Q: What does GGA-PBEsol give for rhombohedral Ge1 Si13 (R3m, No. 160)?
A: The harmonic mean of the directional hole effective masses is 0.215 m0.

Q: What does LDA give for cubic Ag3 In1 (Fm-3m, No. 225) (remark: doubtful: it includes the strain energy of another functional's geometry)?
A: The heat of formation is -0.05 eV per atom.

Q: What does rigid-ion Morse (force field) give for tetragonal rutile SnO₂ (under uniaxial strain of -1% in the [001] direction) (remark: without LO-TO splitting)?
A: The highest-frequency Γ mode without LO–TO splitting is 860 cm-1.
Measurements on unstrained SnO2 (rutile, P42/mnm) find a highest zone-centre phonon of 779.5 cm⁻¹ (powder, 80 K, Raman spectroscopy).

Q: What does revPBE+D3(BJ) give for zincite (ZnO) (+2% strain along the [0001] axis, no transverse cell relaxation)?
A: The E_strained − E_unstrained is 3.056 meV atom⁻¹ and the tension-positive uniaxial stress is 4.159 GPa.

Task: estimate the PBE+D4 result for InGa3N4 (P3m1) (-1% uniaxial strain along [0001]).
Answer: cell volume per atom 12.4 A^3/atom

Q: What does GGA-PBEsol give for orthorhombic Ba3 Ca1 Si8 (Cmmm, No. 65)?
A: The calculated band gap is 0.00 eV.

Task: estimate the GGA-PBEsol result for cubic PdSe₂.
Answer: incompressibility 95 GPa

Q: What does PET-OMAD-S (machine-learned potential) give for monoclinic Hf3 N6 Ta1 Ti2 (C2/m, No. 12) ((001) in-plane biaxial strain of -1.5%)?
A: The E_strained − E_unstrained is 8.453 meV atom⁻¹ and the direction-averaged in-plane stress σ_ip (positive for tension) is -8.600 GPa.

Task: estimate the GGA-PBEsol result for Al4P2AsSb (Pmm2) (-3% biaxial strain in the (010) plane, other dimensions held).
Answer: average distance from each atom to its closest neighbor 2.384 angstrom, minimum first-shell distance around Al 2.347 angstrom and longest Al–X distance (X = first-shell neighbor) 2.577 angstrom

Q: What does MACE-MPA-0+D3(BJ) (machine-learned potential) give for tetragonal La1 Li1 O2 (P4/mmm, No. 123)?
A: The cell volume per atom is 12.8 A^3/atom.

Task: estimate the LDA result for cubic I4 Si1 (P-43m, No. 215) (remark: without LO-TO splitting).
Answer: highest-frequency Γ mode without LO–TO splitting 382 cm-1

Task: estimate the r²SCAN result for monoclinic C3 Si5 (Cm, No. 8).
Answer: cell volume per atom 12.3 A^3/atom

Q: What does PET-OMAD-S (machine-learned potential) give for hexagonal B1 Ba1 F10 P1 (P-62m, No. 189) ((0001) in-plane biaxial strain of +0.5%)?
A: The cell volume per atom is 14.9 A^3/atom.

Q: What does PET-OMat-S (machine-learned potential) give for tetragonal Co1 Fe2 Ni1 (P4mm, No. 99) (under uniaxial strain of +3% in the [110] direction)?
A: The cell volume per atom is 11.6 A^3/atom.

Q: What does RPBE give for rhombohedral Li1 S2 Sb1 (R-3m, No. 166) (remark: doubtful: it includes the strain energy of another functional's geometry)?
A: The heat of formation is -0.58 eV per atom.

Task: estimate the rev-vdW-DF2 result for orthorhombic Nb1 Se8 W3 (Pmm2, No. 25) (remark: doubtful).
Answer: electronic density of states near the Fermi level (within about 0.4 eV) 0.270 states/eV per atom

Task: estimate the MS2 result for rutile-type NiF₂.
Answer: calculated band gap 3.06 eV
Experiment gives NiF2 (P42/mnm) a band gap of 9.0 eV.

Task: estimate the PET-OMat-S (machine-learned potential) result for orthorhombic B2 Co1 Mn1 (Amm2, No. 38).
Answer: cell volume per atom 8.0 A^3/atom

Task: estimate the GGA-PBEsol result for orthorhombic Co3 Mn2 Ni3 (Pmm2, No. 25) (sheared by +2.25% between the [100] and [001] axes).
Answer: electronic density of states near the Fermi level (within about 0.2 eV) 1.432 states/eV per atom, spin polarisation of the electronic states near the Fermi level 46.78 %, maximum local spin moment 2.432 μ_B, E_strained − E_unstrained 2.904 meV atom⁻¹ and σ_shear 3.973 GPa

Task: estimate the LDA result for a freestanding sheet of Al1 Se1 (+1.5% uniaxial strain along the shortest lattice vector).
Answer: electron affinity χ 3.59 eV

Q: What does rVV10 give for monoclinic Fe1 P2 S6 V1 (C2, No. 5) (at p = 4 GPa)?
A: The cell volume per atom is 17.9 A^3/atom.

Task: estimate the PET-OMAD-S+D3(BJ) (machine-learned potential) result for Cs2LiInCl6 (R-3m) (-0.8% biaxial strain in the (0001) plane).
Answer: cell volume per atom 25.5 A^3/atom
Measurements on unstrained Cs2LiInCl6 (R-3m) find a volume of 28.02 Å³/atom (diffraction).

Task: estimate the HSE06@PBE result for monoclinic Ge1 N2 O1 Si1 (Cm, No. 8) (under uniaxial strain of +3% in the [010] direction).
Answer: calculated direct band gap 4.688 eV

Task: estimate the GGA-PBEsol result for tetragonal Cu2 Rh1 Ta1 (P4/mmm, No. 123).
Answer: calculated density 12.58 g/cm3, average distance from each atom to its closest neighbor 2.618 angstrom, unit-cell parameter a 3.702 angstrom, c-axis lattice parameter 3.958 angstrom and Cu-site bond length averaged over the 12 nearest neighbours 2.679 angstrom